Formula; Space group; System; Functional; Remark; Result; expt.
tBu2Si(Me)OMe (200 °C); -; -; B3LYP-D3(BJ); -; "transition-structure energy on the oxide substrate 1.13 eV; ΔE_rxn on oxide -0.45 eV"; -
SrPdZn; P63/mmc; -; r²SCAN; -; E_f -0.6 eV per atom; -
NiLaC₂(111); Amm2; -; RPBE; -; RPBE molecular adsorption energy of N₂ -0.59 eV; -
Cs₂ICl; R3̄m; -; r2SCAN+rVV10; -; "crystallographic density Dx 4.35 g/cm3; signed distance to the hull of all other phases (positive above) 34 meV atom⁻¹; energy of cohesion 3.12 eV per atom"; -
Ni₃Sc; Pm3̄m; -; r²SCAN; -; net spin moment 0.2 μB/atom; -
InLa₃B; Pm3̄m; -; PBE; -; volume 30 Å3/atom; -
GaFrF₄; P6̄2m; -; r²SCAN; -; "crystallographic density Dx 5.75 g/cm3; signed distance to the hull of all other phases (positive above) -24 meV atom⁻¹"; -
GaAs:Be (40% GaP, [Be] = 10^18.25 cm⁻³, growth temperature 900 °C, anion share 0.4); -; -; our DFT code (r2SCAN); in holes, at the solubility limit; log10 doping limit (cm⁻³) 20.41; -
BaI₂; Fm3̄m; -; r²SCAN; -; "self-trapped hole (STH) binding energy 0.43 eV; depth of the hole polaron level 1.88 eV"; -
Cu Σ5(210) with B and Ta; -; -; VASP (PBEsol); -; "specific grain-boundary energy -0.871 J m⁻²; work of separation per unit area 3.77 J m⁻²; GB expansion 0.910 Å"; -
−2%-strained AlN/GaN heterojunction with a 14 ML barrier, a top contact of TiC and In incorporated in channel plane 5; -; -; our DFT code (PBE); planes in order from the GaN; "sheet carrier concentration 17.2 10¹²/cm²; φb,mean 2.35 eV; minimum nitride-plane buckling 0.61 Å; depth of the electron gas 10.4 Å; subband splitting energy 0.981 eV"; -
NpTe; Pm-3m; -; r2SCAN+rVV10; -; volume 28 Å3/atom; -
Ta₂MgO₆; P4₂/mnm; -; r²SCAN; -; E_f -3.1 eV per atom; -
Si: the Si(001) surface with 1 C, 1 Ge and 1 H added, structure 75d8ea; -; -; our DFT code (PBEsol); -; energy relative to the initial configuration -4.13 eV; -
LiCoO2; Fd-3m; -; r²SCAN; -; bulk modulus B0 175 GPa; LiCoO2 (R-3m): bulk modulus 149 GPa
NiSi2; Pnnm; -; r²SCAN; -; volume 13 Å3/atom; NiSi2 (Fm-3m): volume 13.17 Å³/atom (diffraction)
In2GaAlO6; Pm; -; a hybrid's calculation of manganese's light (HSE06 ΔSCF on r2SCAN+U's structure, scaled to measurement); -; E(²E) of Mn⁴⁺ 1.97 eV; -
InScSb₂O₈; C2/c; -; r²SCAN; -; signed distance to the hull of all other phases (positive above) 7 meV atom⁻¹; -
Na3Mg2Al2F13; Cm; -; r²SCAN; -; net spin moment 0.0 μB/atom; -
rhombohedral perovskite CoLaO₃; -; element: O, temperature: 1200, vacancies: 2; PET-MAD, by classical dynamics; an upper limit; "log10 O self-diffusivity (or upper limit) in MD simulations with a universal machine-learned force field at T = 1200 K and 2% O-site vacancy concentration -8.20 cm²/s; log₁₀ O-ion conductivity (or upper bound) at 1200 K with 2% O vacancies from MD with a universal interatomic potential -2.69 S/cm"; -
Rh₇Ca₃Li₂; R3̄m; -; r²SCAN; -; volume 17 Å3/atom; -
Mo Σ3(112) GB + Os; -; -; our DFT code (PBE); -; "specific grain-boundary energy 0.188 J m⁻²; embrittlement potency 0.087 eV per solute; segregation energy for the most loosely bound solute -0.605 eV; GB expansion 0.698 Å"; -
ZrTiN2Br2; P2/c; -; r2SCAN+rVV10; -; E_f -1.8 eV per atom; -
sulvanite-type TaCu₃Te₄; -; -; HSE06+D3; -; net spin moment 0.0 μB/atom; -
delafossite-type TaCuN₂; -; -; r²SCAN; -; "crystallographic density Dx 9.15 g/cm3; signed distance to the hull of all other phases (positive above) 149 meV atom⁻¹; energy of cohesion 6.06 eV per atom"; -
PdNaH(110); I4/mmm; -; r²SCAN; -; work function 3.3 eV; -
Na3AsS4; R3c; -; r²SCAN; -; E_f -0.9 eV per atom; -
LaRbS₂; R3̄m; -; HSE06; -; calculated lowest direct bandgap 3.78 eV; -
SnLa₃(110); Pm3̄m; -; PBE; -; work function 2.8 eV; -
Ni₂ThLa; Pmmn; -; r2SCAN+rVV10; -; net spin moment 0.0 μB/atom; -
Ru₂MoZrAs₂; P2₁/m; -; r²SCAN; -; "crystallographic density Dx 9.59 g/cm3; signed distance to the hull of all other phases (positive above) 44 meV atom⁻¹; energy of cohesion 5.50 eV per atom; density of states at the Fermi energy 0.42 per eV per atom"; -
InAuEr(112̄1); P6̄2m; -; learned potential, on a structure that it relaxed and DFT didn't; -; "ΔE_ads of H* (MLFF energy, MLFF-optimised geometry) -0.52 eV; adsorption energy E_ads of CH₃ (structure optimized and energy computed with a machine-learning interatomic potential) 0.38 eV; adsorption energy difference E_ads(H) − E_ads(CH₃) from MLIP relaxations -0.90 eV"; -